Comparing methods with experiment: volume

### AlTeI7 (Pc)
| source | value | notes |
|---|---|---|
| r2SCAN+D4 | 46.51 Å³/atom | calculated |
| measured | 45.50 Å³/atom | diffraction |

### H6Si2O (P212121)
| source | value | notes |
|---|---|---|
| r2SCAN+rVV10 | 11.75 Å³/atom | calculated |
| measured | 13.08 Å³/atom | diffraction |

### KCuZrF7 (Cmcm)
| source | value | notes |
|---|---|---|
| r2SCAN+U | 13.31 Å³/atom | calculated |
| DFT-r2SCAN | 13.35 Å³/atom | calculated |
| measured | 13.39 Å³/atom | diffraction |

### Sr10(PO4)6S (P-3)
| source | value | notes |
|---|---|---|
| DFT-r2SCAN | 14.71 Å³/atom | calculated |
| measured | 14.65 Å³/atom | diffraction |

### C20H14MnO10 (P-1)
| source | value | notes |
|---|---|---|
| rVV10 | 9.511 Å³/atom | calculated |
| LDA+U | 8.594 Å³/atom | calculated |
| r2SCAN+rVV10 | 9.33 Å³/atom | calculated |
| measured | 9.92 Å³/atom | 293 K, diffraction |

### Sm5Ga3 (P4/ncc)
| source | value | notes |
|---|---|---|
| DFT-r2SCAN | 27.15 Å³/atom | calculated |
| measured | 26.99 Å³/atom | 293 K, diffraction |

### C4H16Cd2O15S (C2/c)
| source | value | notes |
|---|---|---|
| r2SCAN+rVV10 | 9.34 Å³/atom | calculated |
| measured | 10.06 Å³/atom | 295 K, diffraction |

### C5H5AgN2O4 (C2/c)
| source | value | notes |
|---|---|---|
| r2SCAN+rVV10 | 9.95 Å³/atom | calculated |
| measured | 10.71 Å³/atom | 296 K, diffraction |

### Cr3Ir (Pm-3n)
| source | value | notes |
|---|---|---|
| DFT-HSE06 | 12.07 Å³/atom | calculated |
| DFT-PBE | 12.73 Å³/atom | calculated |
| r2SCAN-L | 12.3 Å³/atom | calculated |
| DFT-r2SCAN | 12.26 Å³/atom | calculated |
| DFT (LDA) | 11.83 Å³/atom | calculated |
| measured | 12.71 Å³/atom | diffraction |
| measured | 12.85 Å³/atom | diffraction |

### C2H3N5O2 (P21/c)
| source | value | notes |
|---|---|---|
| r2SCAN+rVV10 | 9.92 Å³/atom | calculated |
| measured | 10.71 Å³/atom | 200 K, diffraction |

### SbSe6IF6 (P2/c)
| source | value | notes |
|---|---|---|
| r2SCAN+rVV10 | 22.85 Å³/atom | calculated |
| measured | 23.41 Å³/atom | diffraction |

### Tb2Te4O11 (C2/c)
| source | value | notes |
|---|---|---|
| DFT-r2SCAN | 14.62 Å³/atom | calculated |
| measured | 14.54 Å³/atom | diffraction |

### vuagnatite (CaAlSiO4(OH))
| source | value | notes |
|---|---|---|
| the RPA on the volume (on r2SCAN's orbitals) | 9.52 Å³/atom | calculated |
| DFT-r2SCAN | 9.49 Å³/atom | calculated |
| measured | 9.51 Å³/atom | diffraction |

### Mg2FeH6 (Fm-3m)
| source | value | notes |
|---|---|---|
| BLYP | 7.51 Å³/atom | calculated |
| DFT (LDA) | 6.849 Å³/atom | calculated |
| DFT-PBEsol | 7.066 Å³/atom | calculated |
| DFT-HSE06 | 7.051 Å³/atom | calculated |
| DFT-r2SCAN | 7.14 Å³/atom | calculated |
| measured | 7.38 Å³/atom | diffraction |

### KIn(TeO3)2 (Pnma)
| source | value | notes |
|---|---|---|
| r2SCAN+D3 | 15.77 Å³/atom | calculated |
| revPBE | 18.58 Å³/atom | calculated |
| DFT-PBEsol | 15.87 Å³/atom | calculated |
| PBE0 | 16.74 Å³/atom | calculated |
| DFT (LDA) | 14.69 Å³/atom | calculated |
| measured | 16.01 Å³/atom | 298 K, diffraction |

### Na2SbB3O8 (P21/c)
| source | value | notes |
|---|---|---|
| DFT-r2SCAN | 11.03 Å³/atom | calculated |
| measured | 11.00 Å³/atom | 293 K, diffraction |